Simulation summary

Calculations on SrPbTe₂(112̄0) in R3̄m (thickness t = 4.7 Å) with HSE06@PBE yield a calculated minimum direct band gap of 2.842 eV.

With HSE06@PBE, we obtain for TaNbO₅(0 1 0) in P2₁/m (thickness t = 7.7 Å) a calculated minimum direct band gap of 5.038 eV.

With rev-vdW-DF2, we obtain for Sn₄S₃Se₅ in Pm a calculated minimum direct band gap of 0.720 eV.

Calculations on AlTaO4 in Pbcn with HSE06@PBE yield a calculated minimum direct band gap of 5.325 eV.

With HSE06@PBE, we obtain for Na₅Cl₃Br₂(1 0 0) in C2/m (thickness t = 9.1 Å) a calculated minimum direct band gap of 5.545 eV.

With PBE+D3(BJ), we obtain for the (001) surface of alpha-cristobalite SiO2 in P41212 (7.0 Å film) a calculated minimum direct band gap of 3.546 eV. Experiment gives bulk SiO2 (P42/mnm) an optical gap of 8.75 eV (single crystal, 290 K, optical absorption threshold).

Calculations on HfTiO₄ in P4̄2₁m with LDA yield a calculated minimum direct band gap of 2.435 eV.

With LDA, we obtain for 2H-WSSe in P63mc a calculated minimum direct band gap of 1.773 eV. As measured, WSSe (alloy, P63/mmc) has an optical gap of 1.77 eV (1 layer, micro-photoluminescence peak).

Calculations on zincblende GaN(1 1 0) in F4̄3m (thickness t = 6.4 Å) with HSE06@PBE yield a calculated minimum direct band gap of 2.876 eV. In the lab, bulk GaN (zincblende, F-43m) shows a band gap of 3.3 eV (0 K).

With HSE, we obtain for ScAlN₂(1 1 0) in P4/mmm (thickness t = 6.5 Å) a calculated minimum direct band gap of 2.248 eV.

Calculations on Na₂LiF₃(101̄0) in P3̄m1 (thickness t = 5.5 Å) with HSE06@PBE yield a calculated minimum direct band gap of 7.873 eV.

Calculations on R8 Si(101̄1) (H-terminated 19.8 Å slab) with LDA (remark: doubtful: the gap is so narrow that the bands may be crossed or inverted) yield a calculated minimum direct band gap of 0.505 eV. Measurements on bulk Si (diamond, Fd-3m) find a smallest direct gap of 3.4 eV (approximate).

Calculations on an isolated sheet of GeSb₂Se₄ in R3m (1-layer slab) with HSE03 yield a calculated minimum direct band gap of 0.552 eV.

With HSE, we obtain for Mg₂BrCl₃ in C2/m a calculated minimum direct band gap of 6.487 eV.

Calculations on a sheet of In3GaSe3S in Pm (2 layers) with PBE+D3(BJ) yield a calculated minimum direct band gap of 1.203 eV.

With HSE06@PBE, we obtain for LiAsSe₂(1 1 0) in C2/m (thickness t = 5.4 Å) a calculated minimum direct band gap of 0.551 eV. Measurements on bulk LiAsSe2 (Cc) find a band gap of 1.11 eV (powder).

Calculations on CuPt-ordered InGaP₂ with HSE06@PBE yield a calculated minimum direct band gap of 1.212 eV. Measurements on it find a band gap of 1.85 eV (CuPt-ordered, 298 K, ordered alloy, smallest gap observed).

Calculations on an isolated sheet of BiSbSeTe₂ in R3m (layer count 3) with PBE0@PBE yield a calculated minimum direct band gap of 0.952 eV.

With LDA, we obtain for an isolated sheet of WS₂ in P6₃/mmc (layer count 2) a calculated minimum direct band gap of 1.944 eV. In experiments on bulk WS2 (P63/mmc), the smallest direct gap is 2.0 eV (300 K, A exciton transition energy, exciton binding not added).

Calculations on HfPtGe₂(1 0 0) in Pmn2₁ (thickness t = 3.8 Å) with AM05 (remark: doubtful: the gap is so narrow that the bands may be crossed or inverted) yield a calculated minimum direct band gap of 0.084 eV.

Calculations on a (0001) film of Si3N4 (about 7 Å thick) with HSE06@PBE yield a calculated minimum direct band gap of 3.345 eV.

Calculations on cinnabar-type HgTe with GLLB-SC yield a calculated minimum direct band gap of 1.007 eV. When HgTe (F-43m) is measured, the band gap is 0 eV (a semimetal, at an unstated temperature).

With r²SCAN, we obtain for Ga₃Al₂Sb₅(1 0 0) in Imm2 (thickness t = 8.7 Å) a calculated minimum direct band gap of 0.827 eV. As measured, Al0.4Ga0.6Sb (alloy, F-43m) has a band gap of 1.16 eV (300 K, cast ingot, p-type 8.6e17 to 2.8e18 cm-3, optical).

With PBE0@PBE, we obtain for zincblende CdS(1 1 0) (thickness t = 6.2 Å) a calculated minimum direct band gap of 3.434 eV. In experiments on bulk CdS (sphalerite, F-43m), the band gap is 2.42 eV (298 K).

With GGA-PBE, we obtain for HfSnS₄(1 1 0) in Imma (thickness t = 10.4 Å) a calculated minimum direct band gap of 1.061 eV.

With PBEsol+D3, we obtain for InAlO3 in R3c a calculated minimum direct band gap of 2.437 eV.

Calculations on tetragonal LiInO₂(0 0 1) (thickness t = 9.5 Å) with HSE06@PBE yield a calculated minimum direct band gap of 3.061 eV.

Calculations on the (11-20) surface of CuPt-ordered GaAlAs2 in R3m (6.1 Å film) with MS2 yield a calculated minimum direct band gap of 0.668 eV.

Calculations on Al₂CTe(112̄0) in R3m (thickness t = 5.4 Å) with HSEsol yield a calculated minimum direct band gap of 0.797 eV.

Calculations on TiSiO₄(1 0 0) in Cmmm (thickness t = 9.4 Å) with WC yield a calculated minimum direct band gap of 0.669 eV.

Calculations on In₅P₃Sb₂(1 0 0) in I4̄m2 (thickness t = 6.5 Å) with r²SCAN yield a calculated minimum direct band gap of 0.854 eV.

With HSE06+D3(BJ), we obtain for chalcopyrite CdGeAs₂(1 1 0) (thickness t = 4.2 Å) a calculated minimum direct band gap of 1.585 eV. Experiment gives bulk CdGeAs2 (I-42d) a band gap of 0.57 eV.